Simulation summary

Experiment gives unstrained AgGaO2 (β, Pna21) a band gap of 2.1 eV.
Q: What does B3LYP give for alpha-silver gallate (space group R$\bar{3}$m) (-3% uniaxial strain along [0001], other dimensions held)?
A: The calculated smallest direct gap is 4.230 eV.

Q: What does DFT (r2SCAN) give for the magnesium lead tin selenide MgPb$_{2}$SnSe$_{4}$ (space group C2/m) (at 1 GPa)?
A: The lowest optical phonon at the zone centre (negative if imaginary) is 47.79 cm⁻¹.

Q: What does DFT (r2SCAN) give for Ti$_{3}$AlC$_{2}$N$_{2}$ (space group P3m1)?
A: The formation energy is -1.2 eV/atom.

Task: estimate the hybrid DFT (HSE06) result for the Sc-Pt-Ni-Ga compound ScPtNiGa (space group P$\bar{6}$m2).
Answer: lowest optical phonon at the zone centre (negative if imaginary) 69.38 cm⁻¹

Task: estimate the rSCAN result for the copper titanium arsenide CuTi$_{2}$As$_{3}$ (space group P$\bar{4}$m2).
Answer: volume 16 Å³/atom

Q: What does DFT (r2SCAN) give for PtCuAl (space group Imm2)?
A: The formation energy is -0.6 eV/atom.

As measured, HfPd2In (Fm-3m) has a band gap of 0 eV (Heusler, a metal, no gap).
Q: What does HISS give for Heusler HfPd$_{2}$In?
A: The calculated band gap is 0.0 eV.

Experimentally, unstrained P (orthorhombic A17 black phosphorus, Cmce) has a highest zone-centre phonon of 467 cm⁻¹ (Raman).
Q: What does r2SCAN+D3(BJ) give for black elemental phosphorus (-2.25% uniaxial strain along [100]) (remark: without LO-TO splitting)?
A: The highest zone-center phonon is 496 cm-1.